Sr2NbInO6 [Fm-3m] by PBE => volume 14.0 Å3/atom; vs experiment: Sr2NbInO6 (P21/c): volume = 13.35 Å³/atom (diffraction)
ordered Sn0.25Ge0.75 [P-3m1], (0001) plane strained biaxially by +1.6%, remaining dimensions unchanged by HSE06 (remark: doubtful: the step to a band edge, which was taken from another method's bands, may not hold here) => calculated bandgap 0.00 eV